Simulation summary

Pd7SbP2 (I4/mmm)
functional: DFT-r2SCAN
reflectivity (450 nm): 40 %
reflectivity (550 nm): 50 %
reflectivity (633 nm): 53 %
reflectivity (650 nm): 54 %

Na3LiNp3Se8 (R-3m)
functional: r2SCAN+rVV10
mean Bader basin volume V_Bader of Na: 9.6 Å³
mean Bader basin volume V_Bader of Li: 4.1 Å³
mean Bader basin volume V_Bader of Np: 20.2 Å³
mean Bader basin volume V_Bader of Se: 37.8 Å³

Li4PtCdPb2 (P-4m2)
functional: DFT-r2SCAN
V/N: 18.7 Å³/atom

SrRhTeO6 (P312)
functional: DFT-r2SCAN
B0: 104 GPa

CaMnNb2N4 (Cmcm)
functional: DFT-r2SCAN
rigidity modulus: 118 GPa
modulus of elasticity in tension: 294 GPa
Poisson ratio: 0.25
D_calc: 6.08 g/cm³
bulk modulus of elasticity: 196 GPa
universal anisotropy: 0.15

Sc2Ti4Ge3C3 (C2/c)
functional: DFT-r2SCAN
mean Bader charge on scandium atoms: 1.62 e
mean Bader charge on titanium atoms: 1.56 e
mean Bader charge on germanium atoms: -1.08 e
mean Bader charge on carbon atoms: -2.07 e

KNaAgCl3 (P21/m)
functional: r2SCAN+rVV10 shifted to the HSE06 gap
E_onset (direct absorption, α = 1/μm): 4.01 eV
theoretical absorption onset energy minus bandgap: 0.09 eV
E_onset (direct absorption, α = 10/μm): 6.39 eV
α_dir(589 nm): 0.00 per μm
limiting efficiency of a 0.5-micrometre-thick solar cell based on the direct absorption spectrum: 0.0 %

gamma-TeO2 (P212121)
functional: GW (G0W0@r2SCAN)
theoretical min. direct gap: 5.00 eV
quasiparticle weight at the valence band maximum: 0.77
Z_CBM: 0.81
theoretical electronic band gap Eg with SOC included: 4.68 eV
theoretical direct gap Eg,dir with spin-orbit coupling included: 4.87 eV
observed: TeO2 (P41212): band gap 3.58 eV (powder, 295 K, diffuse reflectance); TeO2 (alpha-TeO2 (paratellurite), P41212): smallest direct gap 3.79 eV (powder, diffuse reflectance spectroscopy)

TaPt5Zn4 (P4/mmm)
functional: DFT-r2SCAN
E_form: -0.65 eV/atom

CaLa3Mg4 (Pmmm)
functional: DFT-r2SCAN
electronic density of states at the Fermi level N(EF): 0.86 per eV per atom

MnGa2TeS3 (P1)
functional: DFT-r2SCAN
average electron effective mass: 1.90 m0

Sr2AgAu3Bi4 (P-4m2)
functional: r2SCAN+rVV10
Ag 4d orbital occupancy per atom: 9.9
occupied Ag 4d band centre relative to EF: -5.05 eV
Au 5d orbital occupancy per atom: 9.7
occupied Au 5d band centre relative to EF: -4.86 eV
Bi 6s orbital occupancy per atom: 1.9
occupied Bi 6s band centre relative to EF: -11.25 eV

CsHgAlF6 (Imma)
functional: DFT-r2SCAN
E_form: -2.99 eV/atom

Sr8Au3In4N5 (Immm)
functional: DFT-r2SCAN
Sr 4d contribution to N(EF) in states per eV per Sr atom: 0.093
Au 5d contribution to N(EF) in states per eV per Au atom: 0.023
In 5s contribution to N(EF) in states per eV per In atom: 0.019
In 5p contribution to N(EF) in states per eV per In atom: 0.43
N 2p contribution to N(EF) in states per eV per N atom: 0.051

Ba4ScIr3O12 (R-3m)
functional: DFT-HSE06
highest Ir on-site moment magnitude within atom-centered spheres: 0.63 μ_B
highest O on-site moment magnitude within atom-centered spheres: 0.13 μ_B

Cs2PtH6 (Fm-3m)
functional: r2SCAN shifted to the HSE06 gap
static index of refraction (electronic only): 1.72
ε_inf: 2.95
optical constant n at 589 nm: 1.76
Abbe number Vd: 27
E_onset (direct absorption, α = 1/μm): 4.90 eV
theoretical absorption onset energy minus bandgap: 0.00 eV

C24H30Cd2N2O10 (P-1)
functional: r2SCAN+rVV10
nearest-neighbour H–O distance: 0.98 angstrom
nearest-neighbour N–H distance: 1.03 angstrom
nearest-neighbour H–C distance: 1.08 angstrom
nearest-neighbour C–O distance: 1.26 angstrom
nearest-neighbour spacing d(C–C): 1.39 angstrom
nearest-neighbour Cd–O distance: 2.27 angstrom

YIrSb (Pnma)
functional: DFT-r2SCAN
free-carrier plasma frequency: 3.66 eV
RMS Fermi velocity: 4.99 ×10⁵ m/s
ρ0 × λ: 19.4 ×10⁻¹⁶ Ω m²
smallest principal plasma frequency: 2.88 eV
plasma frequency along the direction where it is highest: 4.68 eV
electrical resistivity times electron mean free path (ρ·λ) for transport along the best axis: 11.6 ×10⁻¹⁶ Ω m²

Sr2AuGa3Sn4 (P-4m2)
functional: DFT-r2SCAN
reflectivity (450 nm): 59 %
reflectivity (550 nm): 63 %
reflectivity (633 nm): 59 %
reflectivity (650 nm): 59 %

CoNi15 (P4/mmm)
functional: DFT-r2SCAN
μ_0M_s: 0.88 T
spin polarisation at the Fermi level: -74 %

Y3Ge2Se (Immm)
functional: DFT-r2SCAN
nearest-neighbour Y–Ge distance: 2.90 angstrom
nearest-neighbour Y–Se distance: 2.92 angstrom

CuN4H12I4 (C2/m)
functional: r2SCAN+U+rVV10
average on-site plus induced spin moment μs per Cu: 1 μ_B

HfZnSi (Pnma)
functional: DFT-r2SCAN
unscreened Drude plasma frequency ħω_p: 2.68 eV
smallest eigenvalue of the unscreened plasma frequency tensor: 2.56 eV
lowest plasmon frequency: 17.83 eV
solar absorptivity of the opaque material: 44 %
visible light transmission (VLT) through a 10 nm film: 21 %
width of the photon-energy range with hyperbolic dispersion: 0.00 eV

SrPd2As (Pnma)
functional: DFT-r2SCAN
E_form: -0.82 eV/atom

C7H7NO2S (P21/c)
functional: r2SCAN+rVV10 shifted to the HSE06 gap
static index of refraction (electronic only): 2.03
ε_inf: 4.11
optical constant n at 589 nm: 2.30
long-wavelength refractive-index anisotropy: 0.743
birefringence at a wavelength of 589 nm: 1.143
Abbe number Vd: 2.9

Mn6Ge2N (P-4m2)
functional: DFT-r2SCAN
free-carrier plasma frequency: 2.19 eV
RMS Fermi velocity: 2.27 ×10⁵ m/s
ρ0 × λ: 27.1 ×10⁻¹⁶ Ω m²
smallest principal plasma frequency: 0.99 eV
plasma frequency along the direction where it is highest: 2.59 eV
electrical resistivity times electron mean free path (ρ·λ) for transport along the best axis: 19.8 ×10⁻¹⁶ Ω m²

CaNiCu2 (R3m)
functional: DFT-r2SCAN
mean Bader charge on calcium atoms: 1.39 e
mean Bader charge on nickel atoms: -0.56 e
mean Bader charge on copper atoms: -0.41 e

Sc4GeAs2S (P2/m)
functional: DFT-r2SCAN
free-carrier plasma frequency: 2.33 eV
RMS Fermi velocity: 5.33 ×10⁵ m/s
ρ0 × λ: 52.2 ×10⁻¹⁶ Ω m²
smallest principal plasma frequency: 2.05 eV
plasma frequency along the direction where it is highest: 2.64 eV
electrical resistivity times electron mean free path (ρ·λ) for transport along the best axis: 46.0 ×10⁻¹⁶ Ω m²

CoNi2InN (P4/mmm)
functional: DFT-r2SCAN
V/N: 11.3 Å³/atom

Ca2NpO5 (C2/c)
functional: DFT-r2SCAN
E_form: -3.29 eV/atom

Cs2RbFe(CN)6 (P21/c)
functional: DFT-r2SCAN
B0: 15 GPa

Ba2Pt3AuGa4 (P-4m2)
functional: DFT-r2SCAN
unscreened Drude plasma frequency ħω_p: 4.21 eV
smallest eigenvalue of the unscreened plasma frequency tensor: 2.63 eV
lowest plasmon frequency: 11.64 eV
plasmonic quality factor −ε1/ε2 at 633 nm: 0.73
solar absorptivity of the opaque material: 35 %
visible light transmission (VLT) through a 10 nm film: 32 %